DFT results

At the WC level, the (001) surface of Ti2Ag (space group I4/mmm) (12.1 Å film) shows a work function of 3.49 eV.

According to r2SCAN meta-GGA, IrNbSi (001) (space group Pnma, orthorhombic) (7.3 Å thick layer) has a work function of 4.47 eV.

According to DFT (PBEsol), ordered Ga0.8Al0.2Sb (11-20) (space group R3m, rhombohedral) (6.5 Å thick layer) (remark: doubtful) has a work function of 4.65 eV.

At the DFT-LDA level, the (10-10) surface of hcp Y (space group P63/mmc) (18.7 Å film) shows a work function of 3.41 eV. When Y (P63/mmc) is measured, the work function is 3.1 eV (photoelectric measurement).

According to DFT (PBE), a sheet of C2P2Te has a work function of 5.26 eV.

At the DFT (PBEsol) level, a (001) surface slab of HfC (ca. 12 Å thick) shows a work function of 4.25 eV.

At the r2SCAN+rVV10 level, a free-standing 2D crystal of VHfS4 (space group P2/c, monoclinic) (1 monolayer) shows a work function of 6.11 eV.

According to r2SCAN meta-GGA, VNb3C2 (11-20) (space group P3m1, trigonal) (4.6 Å thick layer) has a work function of 3.35 eV.

At the PBE+D2 level, hexagonal close-packed Ru (10-10) (14.1 Å thick layer) shows a work function of 4.80 eV. Experimentally, it has a work function of 4.6 eV (single crystal, (10-10) face, recommended from several methods).

According to DFT-LDA, the (001) surface of Sc5N4P (space group I4/m) (9.5 Å film) has a work function of 4.42 eV.

At the DFT (PBE) level, CdO (001) (space group Fm-3m, cubic) (16.7 Å thick layer) shows a work function of 4.99 eV.

According to DFT (PBE), Ga3N2As (100) (space group I-4m2, tetragonal) (7.0 Å thick layer) has a work function of 4.03 eV.